| Formula | Symmetry | System | experiment | Theory | Remark | Result |
|---|---|---|---|---|---|---|
| ZnCdRh₄O₈ | F4̄3m | neutral O vacancy defect (next to 1 Cd and 3 Rh), 28-atom supercell, elemental reference states | - | PBEsol | doubtful | formation enthalpy 1.99 eV |
| Na₆MnCl₈ | Fm3̄m | neutral Na vacancy defect, periodic cell with 30 atoms | - | PBEsol | - | mean outward displacement of first-shell atoms from the defect site 0.081 Å; maximum displacement of a host atom from its unrelaxed position 0.192 Å |
| HfGeO₄ | Cmmm | - | HfGeO4 (I41/a): volume 10.34 Å³/atom (diffraction) | PBEsol | - | atomic volume 11.0 Å^3/atom |
| Na4MgAu | I422 | neutral Au vacancy, 24-atom cell | - | PBE | - | density of states within about 0.4 eV of the Fermi energy 0.397 states/eV per atom |